DFT results

1. Ga2AlP3 (P3m1): PBEsol on HSE06 bands + spin-orbit coupling electron mobility averaged over all directions at 300 K 324.8 cm2/V·s, 300 K electron mobility parallel to the basal plane 323.5 cm2/V·s, electron mobility μ_e in the c direction at 300 K 327.5 cm2/V·s, directionally averaged hole mobility at 300 K 184.1 cm2/V·s, μ_h in the basal plane at 300 K 202.1 cm2/V·s, out-of-plane (c-axis) hole mobility at 300 K 147.9 cm2/V·s
2. wurtzite BeO (P63mc), +2% uniaxial strain along [11-20], other dimensions held: DD-r2SCANH theoretical VBM–CBM gap 11.2 eV [measured: unstrained BeO (wurtzite, P63mc): band gap 10.6 eV]
3. GaNiMo₂ (F-43m), keeping the Fe₂NiGa lattice: r2SCAN+rVV10 net spin moment 0.2 Bohr magnetons per atom
4. Ti₃ZrS₈ (R-3m): optB88-vdW lowest optical-branch frequency at the BZ center (negative for an imaginary mode) -91.89 1/cm
5. In₂TlNaCl₄ (P2/m): r2SCAN+rVV10 formation energy from the elements -1.3 eV per atom
6. ZnBe₂ (Fd-3m): HISS+SOC lowest optical-branch frequency at the BZ center (negative for an imaginary mode) 171.3 1/cm
7. cuprous oxide (Fd-3m): DFT (r2SCAN) ρ_calc 3.237 g/cm3, mean distance to the closest neighbouring atom 1.813 angstrom, lattice parameter a 8.374 angstrom, shortest Cu nearest-neighbor distance 1.813 angstrom [measured: Cu2O (cubic, Pn-3m): density 6 g/cm³]
8. HfNb₂C₃ (Immm): PET-MAD-S 1.6 (machine-learned potential) Voigt–Reuss–Hill shear modulus 184.0 GPa, E_Hill 448.8 GPa, Poisson's ratio (Voigt–Reuss–Hill average) 0.220, longitudinal sound velocity v_l (polycrystalline) 7.309 km s⁻¹, aggregate shear-wave velocity V_S 4.380 km s⁻¹, θ_D^el 638.2 K